## Ir2AgCuAl2 (P4mm)
PET-OMat-S (machine-learned potential) results
wavenumber of the lowest-lying optical phonon at the Brillouin zone centre (negative if imaginary): 38.33 cm^-1

## SrLa2Cu3Ag3 (P-62m, #189), +1.6% uniaxial strain along [11-20]
TPSS results
mean density of states in a window of roughly ±0.2 eV centred on EF: 0.676 states/eV per atom

## MnFe2Al3 (Cmmm, #65), on the lattice of MnFe2Ga3
PBEsol results
average nearest-neighbor distance: 2.585 Å
mean bond length between the Al site and its 12 nearest neighbours: 2.611 Å

## CuH (P63mc)
WC results
calculated minimum vertical band gap: 1.440 eV

## cubic SrTiO3, +1.5% shear strain between [001] and [110]
vdW-DF-C09 results
calculated minimum vertical band gap: 2.152 eV
observed: unstrained SrTiO3 (perovskite, Pm-3m): smallest direct gap = 3.75 eV (ellipsometry)

## C26H20N2O4S4 (C2/c, #15)
HSE06+D3(BJ) results
calculated electronic band gap: 1.61 eV

## V2Si2O7 (Fd-3m, #227)
r2SCAN results
volume per atom: 8.6 Å3/atom

## CdHg3Te4 (I-42m, #121)
LDA results
formation energy from the elements: -0.21 eV/atom

## CdHg2ZnS4 (P1, #1)
HSE06 results
calculated electronic band gap: 1.35 eV

## MoCo2Pt (I4/mmm, #139), at 7.5 GPa
LDA results
magnetization M: 0.00 μB/atom

## TaCu2 (Fd-3m, #227), +0.8% biaxial strain in the (110) plane
OFR2 results
mean density of states in a window of roughly ±0.2 eV centred on EF: 1.810 states/eV per atom

## NaSbTe2 (R3m, #160)
HSE06 results
calculated minimum vertical band gap: 1.458 eV
reciprocal of the direction-averaged inverse hole effective mass: 0.491 m_0
observed: NaSbTe2 (alloy, Fm-3m): band gap = 0.47 eV

## MgMn5Se6 (P-62m, #189)
vdW-DF-cx results
volume per atom: 24.0 Å3/atom

## Cd3Lu4Ga (P4/mmm, #123)
PBEsol results
optical reflectivity at a wavelength of 589 nm: 57.56 %
n at 589 nm: 2.566
Im(ñ) at 589 nm: 3.386
n at 193 nm: 1.547
Im(ñ) at 193 nm: 2.001

## KAsH4 (C2, #5)
PBEsol results
wavenumber of the lowest-lying optical phonon at the Brillouin zone centre (negative if imaginary): 38.89 cm^-1
average electronic part of the relative permittivity: 4.322
long-wavelength refractive index n∞ averaged over polarisation directions: 2.079

## CaMgCo2Si2 (P-3m1, #164)
LDA results
mean density of states in a window of roughly ±0.2 eV centred on EF: 0.726 states/eV per atom
largest single-site spin moment (m_max): 0.000 μB

## In3GaTeSe2S (P2/m, #10), +1.5% shear strain between [100] and [010]
M06-SX results
calculated electronic band gap: 1.33 eV

## Ti2VPtN (P4/mmm, #123), -1.5% biaxial strain in the (110) plane
SCAN results
mean density of states in a window of roughly ±0.2 eV centred on EF: 0.525 states/eV per atom

## Hg3Mg5S7Se (P3m1), +1% biaxial strain in the (0001) plane
r2SCAN results
cell parameter a: 4.153 Å
unit-cell parameter c: 26.33 Å
density ρ: 4.335 g cm⁻³
average nearest-neighbor distance: 2.486 Å
shortest Se–neighbor distance in the first coordination shell: 2.537 Å
longest Se–neighbour distance in the first coordination sphere: 2.679 Å

## CoPtNiGa (P4/nmm, #129)
HSE06 results
remark: doubtful: it relaxed to a cell whose proportions differ from the given one's by over 8%
magnetization M: 0.58 μB/atom

## PtSn4 (Ccce, #68), +1.5% shear strain between [010] and [001]
HSE12s results
calculated electronic band gap: 0.00 eV
observed: unstrained PtSn4 (orthorhombic PtSn4 type, Ccce): band gap = 0 eV (metallic, no gap)

## beta1-Ni3Si
r2SCAN+SOC results
calculated electronic band gap: 0.00 eV
observed: band gap = 0 eV (metallic, no gap)

## BaTiS4 (C2/c, #15)
HSE06 results
calculated minimum vertical band gap: 2.459 eV

## Ag2CoNiAl4 (P4mm, #99)
rVV10 results
mean density of states in a window of roughly ±0.2 eV centred on EF: 0.304 states/eV per atom
spin polarization P close to the Fermi level: 8.81 %
largest single-site spin moment (m_max): 0.557 μB

## Cu2MnHfS4 (I-42m), -1% biaxial strain in the (010) plane
HSE06 results
magnetization M: 0.00 μB/atom

## SrPdSn4 (Cmcm, #63)
r2SCAN results
density ρ: 7.130 g cm⁻³
average nearest-neighbor distance: 2.928 Å
cell parameter a: 4.607 Å
b-axis lattice constant: 18.33 Å
unit-cell parameter c: 7.377 Å
mean bond length between the Sr site and its 17 nearest neighbours: 3.694 Å

## Sc3VHf3N8 (R-3m, #166)
MACE-MPA-0 (machine-learned potential) results
C44: 138.4 GPa
Poisson's ratio (Voigt–Reuss–Hill average): 0.221
longitudinal wave speed cL in a polycrystal: 7.195 km/s
polycrystalline transverse sound velocity: 4.305 km/s
elastic Debye temperature θD: 624.1 K

## Ag3NO3Se (R3c, #161)
vdW-DF3-opt1 results
reciprocal of the direction-averaged inverse hole effective mass: 1.551 m_0

## columbite-type SnO2
optB88-vdW results
electron effective mass: 0.16 m_0
observed: SnO2 (P42/mnm): electron mass = 0.3 m_e (density-of-states)

## Sr2Au3AlPb4 (P-4m2, #115)
LDA results
mean density of states in a window of roughly ±0.2 eV centred on EF: 0.398 states/eV per atom

## Zn5HgSe3Te3 (P3m1, #156), at 1 GPa
PBEsol results
electron effective mass: 0.06 m_0

## KTaO3 (Pm-3m), started as P4mm
DD-r2SCANH results
calculated electronic band gap: 4.01 eV
observed: band gap = 3.6 eV (n-type)